## Sb2SeTe2 (space group P-1, No. 2), 2D sheet, 1L
r2SCAN+D3(BJ) results
formation energy: -0.11 eV per atom

## InAlS2 (space group C2/m)
MS2 results
density of states within about 0.4 eV of the Fermi level: 0.060 states/eV per atom

## CaMnF6 (space group P312, No. 149), Sr substitutional on Ca (SrCa), 1-in-6 replacement
AK13 results
net spin moment of the cell: 18 μB
largest spin moment on one atom: 2.869 μB

## InAl4P4Sb (space group Imm2)
r²SCAN results
mean electron effective mass: 0.38 electron masses

## Y3ZnN (space group Cmcm), (100) surface, 5.3 Å film
HSE06 results
remark: doubtful: it includes the strain energy of another functional's geometry
surface energy: 1.23 J/m²

## NiO2, N substitutional on O (NO) in a sheet, 1-in-24 replacement
r²SCAN results
lattice constant a: 2.781 Å
height between the outermost atoms: 1.896 Å
mean distance from the doped site to its 3 nearest neighbours: 1.814 Å
change in area per atom: 0.513 %

## ordered Mg3In0.75Ga0.25 (space group P4/mmm, No. 123), Zn substitutional on Mg (ZnMg) (site 4 of 5), 1-in-48 replacement
r²SCAN results
lattice constant a: 4.392 Å
lattice constant c: 17.87 Å
mean distance from the doped site to its 12 nearest neighbours: 3.090 Å
change in volume per atom: -0.635 %

## In6NSbP2As2 (space group Cm, No. 8)
LDA results
remark: doubtful: it includes the strain energy of another functional's geometry
energy of mixing from In6NP3As2 and In6NSb3As2 in the Cm structure: 15.38 meV/atom

## NaLaOsH6 (space group F-43m, No. 216)
PBE0 results
calculated widest gap near the Fermi level: 4.471 eV
calculated gap between filled and empty levels: 4.471 eV

## Mg13Ag2 (space group P-1, No. 2), Pb substitutional on Ag (PbAg), 1-in-6 replacement
mBEEF results
remark: doubtful
density of states within about 0.4 eV of the Fermi level: 0.344 states/eV per atom

## Sc2Pt4AlSi3 (space group P-4m2), neutral Si-on-Sc antisite, 40-atom cell
MS-PBEl results
density of states within about 0.4 eV of the Fermi level: 0.461 states/eV per atom

## YPdAs (space group P31m, No. 157), neutral Y vacancy (VY), supercell size: 27 atoms, reference: pure elements
LDA results
remark: doubtful: it includes the strain energy of another functional's geometry
formation energy: 4.26 eV

## Ta2Ni3Zn (space group P6_3/mmc, No. 194), (10-10) surface plane, slab thickness = 4.2 Å
AM05 results
density of states within about 0.2 eV of the Fermi level: 1.063 states/eV per atom

## monoclinic FeNbO4 (space group P2/c, No. 13), neutral Fe vacancy (VFe), 24-atom simulation cell
PBEsol results
net spin moment of the cell: 10 μB
largest spin moment on one atom: 3.888 μB

## Ta2NbMo3 (space group P4/mmm, No. 123)
PBEsol results
density of states within about 0.4 eV of the Fermi level: 0.720 states/eV per atom

## Co2B (space group I4/mcm, No. 140)
OFR2 results
density of states within about 0.4 eV of the Fermi level: 0.896 states/eV per atom
spin polarisation near the Fermi level: -52.81 %
largest spin moment on one atom: 1.163 μB
measured: ordered moment 0.764 μB (for Co, saturation magnetization)

## ordered Cs2MgSn0.5Si0.5 (space group Amm2, No. 38)
BEEF-vdW results
mean electron effective mass: 0.16 electron masses

## Nb6CrGa2 (space group P31m, No. 157), Ge substitutional on Ga (GeGa), 1-in-6 replacement
HSE06 results
density of states within about 0.4 eV of the Fermi level: 0.639 states/eV per atom

## CdS (space group R3m, No. 160), (11-20) surface plane, slab thickness = 8.2 Å
r²SCAN results
ionization potential: 6.36 eV
measured: CdS (phase not stated): ionisation energy 7.26 eV (photothreshold)

## ordered Ag2Al0.5Ga0.5 (space group Pm, No. 6)
r²SCAN results
density of states within about 0.4 eV of the Fermi level: 0.279 states/eV per atom
energy of mixing from Ag2Al and Ag2Ga in the Cmmm structure: 3.113 meV/atom

## TaRhCoZn (space group I-4m2, No. 119), (100) surface plane, slab thickness = 6.0 Å
LDA results
work function: 4.44 eV

## Ca2TeF2 (space group Fmmm, No. 69)
mBEEF results
volume: 20.2 Å³ per atom

## ordered In0.2Ga0.6Al0.2P (space group Cm, No. 8)
PBEsol results
remark: doubtful
mean electron effective mass: 0.37 electron masses

## BaIrIn4 (space group Pmma, No. 51), Ge substitutional on In (GeIn) (next to 2 Ir), 1-in-16 replacement
r²SCAN results
substitution energy: 0.05 eV